Simulation summary

zinc-blende SiGe [F-43m], +1.6% biaxial strain in the (001) plane by PET-MAD-S 1.6 (machine-learned potential) => atomic volume 21.8 Å^3/atom
Ga7AlN6Sb2 [Pm] by DFT (PBEsol) => atomic volume 15.2 Å^3/atom
CuPt-ordered InGaSb2 [R3m], +2.4% biaxial strain in the (0001) plane by DFT (PBE) => atomic volume 34.5 Å^3/atom
LaYAl2O6 [R32], +1.2% uniaxial strain along [11-20] by DFT (r2SCAN) => atomic volume 10.6 Å^3/atom
SnGe2SiO8 [Imm2, #44] by DFT (PBEsol) => atomic volume 9.7 Å^3/atom
L10 MnGa [P4/mmm] by PW91 => atomic volume 13.5 Å^3/atom
AuCo4In3 [P-6m2, #187] by DFT (PBEsol) => atomic volume 16.3 Å^3/atom
Ru3Ni [Pmmm, #47], at a pressure of 5 GPa by DFT (PBEsol) => atomic volume 12.5 Å^3/atom
L11 PtCo [R-3m] by vdW-DF-cx (remark: not the ground state) => atomic volume 13.2 Å^3/atom [experiment: PtCo (P4/mmm): volume = 13.34 Å³/atom (diffraction)]
Sn2AsF [Pmn2_1, #31] by optB88-vdW => atomic volume 26.9 Å^3/atom
Zn2Hg2Se3Te [Pm, #6], -2.4% uniaxial deformation along [100] by DFT (r2SCAN) => atomic volume 27.2 Å^3/atom
ZnSCl [P21/m] by PBE+D3(BJ) => atomic volume 18.8 Å^3/atom
Pb2TiSnO6 [I4/m, #87], at a pressure of 8 GPa by SevenNet-0 (machine-learned potential) => atomic volume 12.6 Å^3/atom
Co2Ni2CuPd [P3m1, #156], +2% uniaxial deformation along [0001] by EAM (force field) => atomic volume 12.1 Å^3/atom
Ge3Si7 [Imm2], +1.5% biaxial strain in the (001) plane by DFT (PBE) => atomic volume 21.8 Å^3/atom
ZrWMo2N4 [P-3m1, #164], -1% (11-20) biaxial strain by SevenNet-l3i5 (machine-learned potential) => atomic volume 10.8 Å^3/atom
Ba2ZrTaO6 [P4/mmm, #123] by DFT (PBEsol) => atomic volume 14.1 Å^3/atom
NiCo3Si8 [Cmmm, #65] by GFN1-xTB (tight binding) => atomic volume 13.9 Å^3/atom
In6GeS [P-6m2, #187], at a pressure of 0.5 GPa by MACE-MPA-0 (machine-learned potential) => atomic volume 30.5 Å^3/atom
antiperovskite Y3InC, +1.2% (110) biaxial strain by DFT (r2SCAN) => atomic volume 24.3 Å^3/atom
Cu6InBi [Pmm2, #25], +3% (001) biaxial strain by PET-MAD-S 1.6 (machine-learned potential) => atomic volume 15.1 Å^3/atom
CdSiN2 [R3m], -0.5% biaxial strain in the (0001) plane by DFT (r2SCAN) => atomic volume 12.1 Å^3/atom
K2Li8NbSbO10 [P1, #1] by DFT (PBEsol) => atomic volume 10.8 Å^3/atom
Ta2NbSi6 [C222] by PET-OMat-S (machine-learned potential) => atomic volume 14.7 Å^3/atom